First-principles data

MACE-MPA-0 (machine-learned potential) run on trigonal YAgOTe in P3m1 (remark: doubtful: it relaxed to a cell whose proportions differ from the given one's by over 8%; without LO-TO splitting) finished: highest Γ-point phonon frequency = 311 cm⁻¹
EAM (force field) run on monoclinic PtAgCu2 in C2/m (remark: without LO-TO splitting) finished: highest Γ-point phonon frequency = 240 cm⁻¹
r2SCAN meta-GGA run on monoclinic ordered Sc0.75Al0.25N in C2/m, -2.4% biaxial strain parallel to (001), zero out-of-plane strain (remark: without LO-TO splitting) finished: highest Γ-point phonon frequency = 722 cm⁻¹
MACE-MPA-0 (machine-learned potential) run on 4H-Ag (remark: without LO-TO splitting) finished: highest Γ-point phonon frequency = 146 cm⁻¹
DFT (PBEsol) run on D03 Fe3Ga in Fm-3m (remark: without LO-TO splitting) finished: highest Γ-point phonon frequency = 286 cm⁻¹
DFT (PBEsol) run on hexagonal BaAlGe in P-6m2, +2.25% biaxial strain parallel to (0001) (remark: without LO-TO splitting) finished: highest Γ-point phonon frequency = 309 cm⁻¹
DFT (PBEsol) run on rhombohedral ThP2C in R-3m (remark: without LO-TO splitting) finished: highest Γ-point phonon frequency = 1133 cm⁻¹
LDA+U run on B3 ZnO, -1.5% biaxial strain parallel to (111), zero out-of-plane strain (remark: without LO-TO splitting) finished: highest Γ-point phonon frequency = 453 cm⁻¹ [experimental value: unstrained ZnO (P63mc): highest zone-centre phonon = 551.7 cm⁻¹ (single crystal, 10 K, inelastic neutron scattering)]
DFT-LDA run on cubic Li3Bi in Fm-3m (remark: without LO-TO splitting) finished: highest Γ-point phonon frequency = 329 cm⁻¹
GFN1-xTB (tight binding) run on monoclinic ordered Ge0.125Si0.875 in Pm, +2.4% [001] uniaxial strain, lateral dimensions fixed (remark: without LO-TO splitting) finished: highest Γ-point phonon frequency = 425 cm⁻¹
DFT-LDA run on Ga3PAsSb in P3m1, on the lattice of In3PAsSb (remark: without LO-TO splitting) finished: highest Γ-point phonon frequency = 273 cm⁻¹
DFT (PBEsol) run on Hg5Se2Te3 in I-4m2 (remark: without LO-TO splitting) finished: highest Γ-point phonon frequency = 154 cm⁻¹
DFT (PBEsol) run on monoclinic ordered Hg0.25Zn0.75S in Pm (remark: without LO-TO splitting) finished: highest Γ-point phonon frequency = 340 cm⁻¹
MACE-MPA-0 (machine-learned potential) run on Fe7Al2Ga2 in P-6m2 (remark: without LO-TO splitting) finished: highest Γ-point phonon frequency = 384 cm⁻¹
DFT (PBEsol) run on tetragonal YSc2InN4 in I-4m2, +1.5% biaxial strain parallel to (001), zero out-of-plane strain (remark: without LO-TO splitting) finished: highest Γ-point phonon frequency = 510 cm⁻¹
PET-MAD-S 1.6 (machine-learned potential) run on rhombohedral ordered ZnS0.8Te0.2 in R3m (remark: without LO-TO splitting) finished: highest Γ-point phonon frequency = 336 cm⁻¹